DFT results

[GFN1-xTB (tight binding)] SnC5Si2 (space group P3m1, No. 156): density of states within about 0.2 eV of the Fermi level = 0.062 states/eV per atom, shear modulus (Hill average) = 92.28 GPa, Young's modulus (Hill average) = 241.6 GPa, elastic constant C11 = 333.1 GPa, elastic constant C12 = 151.9 GPa, elastic constant C13 = 115.3 GPa
[DFT-r2SCAN] Ga2Al2SiO8 (space group C2/m, No. 12): volume = 10.1 Å³ per atom
[LDA (VWN)] VSnTe4 (space group P2/m): computed band gap = 0.00 eV
[DFT-PBE] plattnerite (PbO2), +1.6% strain along the [110] axis, no transverse cell relaxation (remark: without LO-TO splitting): highest zone-center phonon = 567 cm⁻¹; vs lab value: unstrained PbO2 (P42/mnm): highest zone-centre phonon 653 cm⁻¹ (Raman)
[SevenNet-0+D3(BJ) (machine-learned potential)] HfWO5 (space group Pmn21, No. 31), -1% strain applied along the [100] axis: volume = 14.4 Å³ per atom
[B3LYP] Cd2AsCl (space group P3m1), +2% biaxial strain in the (0001) plane, other dimensions held: computed band gap = 0.00 eV
[PET-OMAD-S (machine-learned potential)] InGaN2 (space group P-4m2, No. 115), (001) biaxial strain, ε = -0.5%: energy relative to the unstrained cell = 0.394 meV/atom, mean in-plane stress, positive in tension = -0.952 GPa
[DFT (LDA)] Cs3CoBr5 (space group I4/mcm, No. 140), (001) biaxial strain, ε = -1%: largest spin moment on one atom = 2.394 μB, energy relative to the unstrained cell = 0.456 meV/atom, mean in-plane stress, positive in tension = -0.221 GPa
[DFT-PBEsol] ZrC (space group P63mc, No. 186): volume = 15.9 Å³ per atom; vs lab value: ZrC (Fm-3m): volume 12.98 Å³/atom (298 K, diffraction)
[DFT (LDA)] chalcopyrite AgGaSe2 (space group I-42d), -3.6% biaxial strain in the (001) plane: computed band gap = 0.36 eV; vs lab value: unstrained AgGaSe2 (chalcopyrite, I-42d): band gap 1.8 eV (298 K)
[DFT-PBEsol] LuTaO4 (space group Pnc2, No. 30) (remark: without LO-TO splitting): highest zone-center phonon = 820 cm⁻¹
[HSE03] ScInN2 (space group R-3m, No. 166), -1.5% strain applied along the [0001] axis: computed smallest direct gap = 3.606 eV
[DFT-PBEsol] FeSO4 (space group Cmcm): density = 3.784 g/cm³, mean distance to the nearest neighbour = 1.576 Å, lattice constant a = 5.376 Å, lattice constant b = 8.015 Å, lattice constant c = 6.188 Å, mean distance from the S site to its 2 nearest neighbours = 1.473 Å; vs lab value: density 3.65 g/cm³ (α, CrVO4 type, powder, X-ray density)
[DFT-PBE] TaSe2, isolated sheet (remark: without LO-TO splitting): highest zone-center phonon = 252 cm⁻¹
[PET-OMat-S (machine-learned potential)] rocksalt ScSb: shear modulus (Hill average) = 31.73 GPa, Young's modulus (Hill average) = 81.67 GPa, elastic constant C11 = 144.8 GPa, elastic constant C12 = 23.36 GPa, elastic constant C44 = 19.91 GPa
[DFT-PBE] VSnS2Se2, isolated sheet, uniaxially strained in-plane by -0.75%, normal to a shortest lattice vector: lattice constant a = 3.479 Å, lattice constant b = 6.463 Å, mean distance to the nearest neighbour = 2.480 Å, height between the outermost atoms = 3.266 Å, shortest distance from S to its first shell of neighbours = 2.408 Å, longest distance from S to its first shell of neighbours = 2.611 Å
[B3LYP] LaGeAlTiO6 (space group F-43m): computed band gap = 4.28 eV
[LAK] beta-tin Si (space group I41/amd, No. 141): density of states within about 0.2 eV of the Fermi level = 0.317 states/eV per atom, mean Fermi velocity = 13.45 10⁵ m/s, Drude plasma energy (mean over directions) = 10.63 eV, Drude plasma energy (in the basal plane) = 10.40 eV, Drude plasma energy (along c) = 11.09 eV, resistivity times mean free path, ρλ (mean over directions) = 6.641 10⁻¹⁶ Ω m²
[DFT-PBEsol] ScBi2FeO6 (space group R3, No. 146): volume = 12.9 Å³ per atom
[rev-vdW-DF2] Sn4C3Ge (space group P3m1, No. 156), (11-20) biaxial strain, ε = -3.6%: density of states within about 0.2 eV of the Fermi level = 0.168 states/eV per atom, energy relative to the unstrained cell = 25.38 meV/atom, mean in-plane stress, positive in tension = -5.957 GPa
[MACE-MPA-0 (machine-learned potential)] NbSi6C7 (space group R3m, No. 160) (remark: without LO-TO splitting): highest zone-center phonon = 854 cm⁻¹
[PET-MAD-S 1.6 (machine-learned potential)] Au2ZnSnS4 (space group I-42m, No. 121): lowest optical phonon at the zone centre (negative if imaginary) = -54.35 cm⁻¹
[DFT-PBE] IrAl (space group P3m1, No. 156), (0001) biaxial strain, ε = -1%: density of states within about 0.2 eV of the Fermi level = 0.538 states/eV per atom, energy relative to the unstrained cell = 3.221 meV/atom, mean in-plane stress, positive in tension = -3.755 GPa
[DFT-PBEsol] CaAgNiP2 (space group I-4m2, No. 119): density = 5.592 g/cm³, mean distance to the nearest neighbour = 2.469 Å, lattice constant a = 4.034 Å, lattice constant c = 9.803 Å, mean distance from the Ca site to its 16 nearest neighbours = 3.117 Å